At the r²SCAN level, CrMgAs (Amm2) shows a V/N of 17 Å³/atom.
At the r²SCAN level, T2-Al2MgC2 shows a V/N of 11 Å³/atom. Experimentally, Al2MgC2 (P-3m1) has a volume of 11.49 Å³/atom (298 K, diffraction).
According to r²SCAN, NaCl-type CeO (nonmagnetic calculation) has a V/N of 15 Å³/atom.
According to r2SCAN+U+rVV10, TiCaF5 (C2/c) has a V/N of 15 Å³/atom. Measurements on it find a volume of 14.94 Å³/atom (293 K, diffraction).
According to r²SCAN, CuZn2InSe4 (I-42m) has a V/N of 24 Å³/atom.
According to r²SCAN, Bi2Fe (I4/mcm) has a V/N of 24 Å³/atom.
At the r2SCAN+U level, Sn4Cu3CaO12 (Im-3) shows a V/N of 11 Å³/atom.
At the r²SCAN level, PuGa3 (P63/mmc) shows a V/N of 19 Å³/atom.